{"formula": "rock salt HfN", "sg": "Fm-3m, no. 225", "xc": "BLYP", "remark": "doubtful: it includes the strain energy of another functional's geometry", "formation energy [eV per atom]": -1.8, "lab value": "formation enthalpy -88.24 kcal/mol, or -1.913 eV/atom (cubic)"}
{"formula": "Sb4Ga2Se6Te3", "sg": "Cm, no. 8", "xc": "MACE-MPA-0 (machine-learned potential)", "remark": "doubtful: it includes the strain energy of another functional's geometry", "formation energy [eV per atom]": -0.3}
{"formula": "HfZrTaSe6", "sg": "Cm", "case": "sheet, 1 layer", "xc": "PBE+D3(BJ)", "formation energy [eV per atom]": -1.0}
{"formula": "CdZnO2", "sg": "P4/mmm", "xc": "MACE-MPA-0 (machine-learned potential)", "formation energy [eV per atom]": -1.2}
{"formula": "Cd5MgSSe2Te3", "sg": "Cm, no. 8", "xc": "PET-OMAD-S (machine-learned potential)", "formation energy [eV per atom]": -0.5}
{"formula": "Cu3In2ScO6", "sg": "C2/m, no. 12", "xc": "DFT-LDA", "formation energy [eV per atom]": -1.7}
{"formula": "CdZr3", "sg": "Pm-3m, no. 221", "xc": "GGA-PBEsol", "formation energy [eV per atom]": -0.1}
{"formula": "Al3NiFe2", "sg": "P-3m1, no. 164", "xc": "r²SCAN", "remark": "doubtful: it includes the strain energy of another functional's geometry", "formation energy [eV per atom]": -0.4}
{"formula": "MoWTaP3", "sg": "Cm, no. 8", "xc": "GGA-PBE", "remark": "doubtful: it includes the strain energy of another functional's geometry", "formation energy [eV per atom]": -0.7}
{"formula": "Zr2AsP3S12", "sg": "Pm, no. 6", "xc": "GGA-PBE", "formation energy [eV per atom]": -0.6}
{"formula": "Ga2AlLi3S6", "sg": "C2, no. 5", "case": "ultrathin sheet, 1-layer", "xc": "PBE+D3(BJ)", "formation energy [eV per atom]": -0.9}
{"formula": "ordered Hf0.25Zr0.75O2", "sg": "P1, no. 1", "xc": "MACE-MPA-0 (machine-learned potential)", "formation energy [eV per atom]": -3.6}
{"formula": "Pd2GeSi", "sg": "Pmn21", "xc": "GGA-PBE", "remark": "doubtful: it includes the strain energy of another functional's geometry", "formation energy [eV per atom]": -0.5}
{"formula": "ordered ZnSe0.8Te0.2", "sg": "I-4m2, no. 119", "xc": "GGA-PBEsol", "formation energy [eV per atom]": -0.6}
{"formula": "ordered In0.2Ga0.2Al0.6P0.4As0.6", "sg": "Cm, no. 8", "xc": "RPBE+D3", "remark": "doubtful: it includes the strain energy of another functional's geometry", "formation energy [eV per atom]": -0.5}
{"formula": "Sn2S3Se", "case": "sheet", "xc": "PET-OMAD-S (machine-learned potential)", "formation energy [eV per atom]": -0.4}
{"formula": "ordered Mo0.75W0.25PBr", "case": "ultrathin sheet", "xc": "GGA-PBE", "formation energy [eV per atom]": -0.1}
{"formula": "YCl", "sg": "R-3m", "case": "sheet, 1 layer", "xc": "MACE-MPA-0 (machine-learned potential)", "remark": "doubtful: it includes the strain energy of another functional's geometry", "formation energy [eV per atom]": -1.6}
{"formula": "AgCu4Al5", "sg": "Cm", "xc": "SevenNet-0 (machine-learned potential)", "formation energy [eV per atom]": -0.2}
{"formula": "MoW6", "sg": "C2/m, no. 12", "xc": "PET-MAD-S 1.6 (machine-learned potential)", "formation energy [eV per atom]": 0.0}
{"formula": "MoTeSe", "sg": "C2/m, no. 12", "xc": "DFT-LDA", "formation energy [eV per atom]": -0.4}
{"formula": "TiCo", "sg": "Pm-3m, no. 221", "xc": "GGA-PBE", "remark": "doubtful: it includes the strain energy of another functional's geometry", "formation energy [eV per atom]": -0.4, "lab value": "formation enthalpy -82.6 kJ/mol, or -0.428 eV/atom (298 K, direct synthesis calorimetry)"}
{"formula": "Nb4CN4", "sg": "I4/m, no. 87", "xc": "GGA-PBE", "formation energy [eV per atom]": -0.9}
{"formula": "CdZnMg4O6", "sg": "Pm, no. 6", "xc": "SevenNet-l3i5+D3(BJ) (machine-learned potential)", "formation energy [eV per atom]": -2.3}